Within r²SCAN, Cu₂In (space group C2/c, No. 15) (remark: without LO-TO splitting) is found to have a highest Γ-point phonon frequency of 207 cm-1.

Within HSE06, AlGa₃O₆ (space group Pc, No. 7) is found to have a volume of 9 Å3/atom.

Within r2SCAN+D3(BJ), WTi₂S₂Se₄ (space group Cm, No. 8) (remark: without LO-TO splitting) is found to have a highest Γ-point phonon frequency of 394 cm-1.

CuPSe (space group Pnma, No. 62) was studied in PET-OMAD-S (machine-learned potential), where its volume equals 19 Å3/atom.

MgLa₂TiO₆ (space group R-3, No. 148) was studied in r2SCAN+D3(BJ), where its volume equals 12 Å3/atom. In the lab, MgLa2TiO6 (P21/c) shows a volume of 12.10 Å³/atom (diffraction).

Within DD-RSH-CAM, GaAl2N3 (space group P4/nmm) (-2.4% biaxial strain in the (110) plane) is found to have a calculated smallest valence-to-conduction band gap at the same k-point of 4.413 eV. In the lab, GaAl2N3 (alloy, P63mc) shows a band gap of 4.87 eV (film, optical transmittance and reflectance).

Within HSE06, Hf₆PtAl₂ (space group P-62m, No. 189) (under biaxial strain of -3% in the (11-20) plane) is found to have a volume of 20 Å3/atom.

Within GGA-PBEsol, Ni₃Co₄Ge₂ (space group P-3m1, No. 164) is found to have a volume of 11 Å3/atom.

Si3CSn2 (space group Imm2) was studied in r²SCAN (remark: without LO-TO splitting), where its highest Γ-point phonon frequency equals 525 cm-1.

Within HISS, HgZnTe₂ (space group P-4m2, No. 115) is found to have a calculated smallest valence-to-conduction band gap at the same k-point of 1.199 eV.

PbSnSeTe (space group R3m, No. 160) was studied in GGA-PBEsol, where its modulus of rigidity (Hill average) equals 29.89 GPa, its Young's modulus (Voigt–Reuss–Hill average) equals 74.72 GPa, its C11 equals 88.16 GPa, its C12 equals 23.46 GPa, its C13 equals 38.28 GPa and its C33 equals 71.42 GPa.

cubic perovskite SrFeO3 (space group Pm-3m) was studied in r²SCAN, where its D(E) averaged from about 0.2 eV below to about 0.2 eV above EF equals 0.167 states/eV per atom and its largest atomic spin magnetic moment equals 3.279 μB. When SrFeO3 (Pm-3m) is measured, the ordered moment is 2.7 μB (cubic perovskite, for Fe, 77 K, stoichiometric, helical order).

NbMo₃V₈ (space group P-4m2, No. 115) was studied in GGA-PBEsol, where its volume equals 14 Å3/atom.

tetragonal PbTiO3 (space group P4mm) was studied in N12-SX, where its calculated electronic band gap equals 3.3 eV.

Within evGW0@r2SCAN, KLa2NbO6 (space group C2/m) (+3% biaxial strain in the (010) plane, other dimensions held) is found to have a calculated smallest valence-to-conduction band gap at the same k-point of 5.949 eV.

Zn₂Cu (space group P4/nmm, No. 129) (under biaxial strain of -1.2% in the (001) plane) was studied in GGA-PBEsol, where its softest optical mode frequency at q = 0 (negative if unstable) equals 73.75 cm-1.